Simulation summary

nickel oxide [R-3m]
functional: LAK
largest local magnetic moment (spin contribution): 1.583 Bohr magnetons
measured: ordered moment = 1.8 μB (NaCl type, rhombohedrally distorted, for Ni)

thortveitite-type manganese pyrovanadate
functional: PBE+U
largest local magnetic moment (spin contribution): 4.538 Bohr magnetons
measured: Mn2V2O7 (alpha, triclinic, P-1): ordered moment = 5.19 μB (single crystal, for Mn, 4 K, single-crystal neutron diffraction refinement)

GaInO3 [R32], Hg at the Ga position, 1 in every 8 substituted
functional: GGA-PBEsol
largest local magnetic moment (spin contribution): 0.154 Bohr magnetons

BC17, 2D sheet
functional: GGA-PBE
remark: doubtful: the moment doesn't fit the electron count, so bands are partly filled on this k-mesh
largest local magnetic moment (spin contribution): 0.050 Bohr magnetons

wurtzite magnesium telluride, neutral Mg monovacancy, cell size N_atoms = 36
functional: PBE+D3(BJ)
largest local magnetic moment (spin contribution): 0.365 Bohr magnetons

Co2MoSi2V [P-4m2]
functional: AM05
largest local magnetic moment (spin contribution): 0.000 Bohr magnetons

BrClLi6O2 [P4/mmm], Mg at the Li position (site 2 of 3), 1 in every 18 substituted
functional: r²SCAN
remark: doubtful: differences from other cells or methods may come from unequal k-meshes, smearings or other settings
largest local magnetic moment (spin contribution): 0.046 Bohr magnetons

AgP2S6Sc [P-31c], Ca at the Sc position, 1 in every 4 substituted
functional: r2SCAN+D3(BJ)
largest local magnetic moment (spin contribution): 0.200 Bohr magnetons

(110)-oriented chromium tantalate surface [I4_1md], 9.3 Å slab
functional: HSE
largest local magnetic moment (spin contribution): 2.418 Bohr magnetons

CoH2O2 [C2/m]
functional: r2SCAN+rVV10
largest local magnetic moment (spin contribution): 2.583 Bohr magnetons

WMoO4 [P-6m2], neutral Mo interstitial, 24-atom cell
functional: DFT-LDA
largest local magnetic moment (spin contribution): 0.001 Bohr magnetons

Fe2O6PbSn [R3]
functional: GGA-PBEsol
largest local magnetic moment (spin contribution): 3.677 Bohr magnetons

GdCl3 [P63/m], (0001) surface, 6.1 Å film
functional: GGA-PBEsol
largest local magnetic moment (spin contribution): 6.787 Bohr magnetons

GeHf2O6 [C222], N at the O position (next to 2 Hf), N doping level: 16.7%
functional: GGA-PBE
remark: doubtful
largest local magnetic moment (spin contribution): 0.530 Bohr magnetons

ordered AlSe0.75S0.25 [P3m1], Fe at the Al position (site 2 of 4), 1 in every 16 substituted
functional: vdW-DF-cx
largest local magnetic moment (spin contribution): 2.912 Bohr magnetons

CrSiTe3 [R-3], sheet, 2 layers
functional: DFT-LDA
largest local magnetic moment (spin contribution): 2.828 Bohr magnetons

As2CrMn, thin (010)-oriented layer, thickness t ≈ 12 Å (ordered-cell indices), Fe substitution at the outermost Cr sites
functional: GGA-PBEsol
remark: doubtful
largest local magnetic moment (spin contribution): 2.051 Bohr magnetons

CoF4Li [P2_1/c]
functional: HSE
remark: not the ground state
largest local magnetic moment (spin contribution): 1.777 Bohr magnetons
measured: ordered moment = 3.62 μB (for Co, at 2 K, by neutron diffraction, on a powder)

cobalt gallate [Fd-3m]
functional: GGA-PBE
largest local magnetic moment (spin contribution): 2.538 Bohr magnetons

V2CoNiSiGe [I212121]
functional: r²SCAN
largest local magnetic moment (spin contribution): 0.616 Bohr magnetons

orthorhombic yttrium nickelate perovskite
functional: PBE+U
largest local magnetic moment (spin contribution): 1.201 Bohr magnetons
measured: YNiO3 (monoclinic distorted perovskite, insulating state, P21/c): ordered moment = 0.7 μB (powder, for Ni)

HfO4Zn2 [I4_1/amd], N at the O position, 1 in every 16 substituted
functional: DFT-LDA
largest local magnetic moment (spin contribution): 0.502 Bohr magnetons

CrGe2MoTe6, 2D sheet
functional: GGA-PBE
largest local magnetic moment (spin contribution): 2.922 Bohr magnetons

Br4CoNi [C2/m]
functional: HSEsol
largest local magnetic moment (spin contribution): 2.606 Bohr magnetons

antiperovskite Ca3OPb, Cd at the Pb position, 1 in every 8 substituted
functional: HSEsol
largest local magnetic moment (spin contribution): 0.000 Bohr magnetons

Ruddlesden-Popper CoNdO4Sr [I4mm]
functional: GGA-PBEsol
largest local magnetic moment (spin contribution): 2.785 Bohr magnetons

pyrite-type CdS2 [Pa-3], Br at the S position, 1 in every 16 substituted
functional: r²SCAN
largest local magnetic moment (spin contribution): 0.452 Bohr magnetons

AlCl2CrO2 [Pmm2], 2D sheet, 1 layer thick
functional: rev-vdW-DF2
largest local magnetic moment (spin contribution): 2.808 Bohr magnetons

ordered Hf0.25Ti0.75O2 [Cmmm], N at the O position (site 2 of 3), N doping level: 6.25%
functional: GGA-PBEsol
remark: doubtful
largest local magnetic moment (spin contribution): 0.232 Bohr magnetons

GeHf2O8Si [I-4], Nb at the Hf position (site 2 of 2), 1 in every 4 substituted
functional: GGA-PBE
remark: doubtful
largest local magnetic moment (spin contribution): 0.770 Bohr magnetons

SrFe2As2 [I4/mmm], (101) surface, 3.8 Å film
functional: GGA-PBE
largest local magnetic moment (spin contribution): 1.970 Bohr magnetons

MnNaP [P4/nmm]
functional: HSEsol
largest local magnetic moment (spin contribution): 2.574 Bohr magnetons
measured: ordered moment = 3.63 μB (for Mn, at 15 K, by neutron diffraction)